Simulation summary

In experiments on unstrained Pd2Si (P-62m), the band gap is 0 eV (a metal, no gap). r²SCAN predicts that Pd2Si in P-62m (-1% biaxial strain in the (11-20) plane) has a theoretical band gap of 0.00 eV.
DFT-LDA predicts that MnPd4 in P-1 has a theoretical band gap of 0.00 eV.
In the lab, unstrained GaPO4 (P3121) shows a band gap of 7.1 eV. HSE gives GaPO4 in C2/m (on the lattice of GaVO4) a theoretical band gap of 2.74 eV.
HSE predicts that AgScTe2 in I-42d has a theoretical band gap of 2.19 eV.
SOGGA gives low-temperature monoclinic BaBiO3 in P21/c (remark: doubtful: the gap is so narrow that the bands may be crossed or inverted) a theoretical band gap of 0.03 eV.
evGW0@PBEsol gives K4NiPdS4 in C2/m a theoretical band gap of 1.93 eV.
r2SCAN-L gives Ta2W3 in R-3m (-4.5% uniaxial strain along [0001], other dimensions held) a theoretical band gap of 0.00 eV.
In the lab, CeCu2Si2 (I4/mmm) at ambient pressure shows a band gap of 0 eV (a metal, no gap). GGA-PBEsol gives CeCu2Si2 in I4/mmm (at 4 GPa) a theoretical band gap of 0.00 eV.